{"formula": "Ca1 Cr4 S8", "sg": "R-3m", "case": "ferromagnetic", "xc": "PBEsol", "volume [Å³ per atom]": 19.8}
{"formula": "PdCo2Si6", "sg": "P-3m1", "case": "-3% biaxial strain in the (10-10) plane", "xc": "LDA", "volume [Å³ per atom]": 13.0}
{"formula": "Ni2Ge", "sg": "P63/mmc", "xc": "PBEsol", "volume [Å³ per atom]": 11.4}
{"formula": "Mg2 O5 Zn3", "sg": "Imm2", "case": "under biaxial strain of -1.5% in the (010) plane", "xc": "PBEsol", "volume [Å³ per atom]": 11.7}
{"formula": "body-centered cubic Mo", "xc": "PET-OMAD-S (machine-learned potential)", "volume [Å³ per atom]": 15.3, "experimental value": "volume = 15.57 Å³/atom (diffraction)"}
{"formula": "Se7 Te2", "sg": "P1", "xc": "PET-OMAD-S (machine-learned potential)", "volume [Å³ per atom]": 25.5}
{"formula": "Li1 S2 Sc1", "sg": "R-3m", "case": "under biaxial strain of -3% in the (0001) plane", "xc": "PET-OMAD-S+D3(BJ) (machine-learned potential)", "volume [Å³ per atom]": 15.8}
{"formula": "Ge1 Ru1", "sg": "Pm-3m", "case": "under uniaxial strain of -1.2% in the [001] direction", "xc": "PET-OMat-S (machine-learned potential)", "volume [Å³ per atom]": 13.9}
{"formula": "Rb6AuCuO2", "sg": "P-6m2", "case": "+3.6% biaxial strain in the (0001) plane", "xc": "PET-MAD-S 1.6 (machine-learned potential)", "volume [Å³ per atom]": 36.8}
{"formula": "Ag2 Au3 Pt4 Sn3", "sg": "P-3m1", "xc": "MACE-MPA-0 (machine-learned potential)", "volume [Å³ per atom]": 18.5}
{"formula": "Al2 Nb1 Ni1", "sg": "I-4m2", "xc": "PBE", "volume [Å³ per atom]": 14.8}
{"formula": "Al2 O6 Sc1 Y1", "sg": "R32", "case": "pressure: 1.5 GPa", "xc": "PBEsol", "volume [Å³ per atom]": 9.7}
{"formula": "antifluorite Mg2Pb", "xc": "r2SCAN", "volume [Å³ per atom]": 26.5, "experimental value": "volume = 26.38 Å³/atom (293 K, diffraction)"}
{"formula": "wurtzite AlN", "case": "under biaxial strain of +0.8% in the (10-10) plane", "xc": "PET-MAD-S 1.6+D3(BJ) (machine-learned potential)", "volume [Å³ per atom]": 10.4, "experimental value": "unstrained AlN (P63mc): volume = 10.43 Å³/atom (diffraction)"}
{"formula": "Ta7Fe6", "sg": "R-3m", "case": "+1.6% biaxial strain in the (0001) plane", "xc": "EAM (force field)", "volume [Å³ per atom]": 14.7}
{"formula": "O6 Pb2 Sc1 Ta1", "sg": "Pmm2", "case": "under biaxial strain of +1% in the (001) plane", "xc": "PBEsol", "volume [Å³ per atom]": 13.7}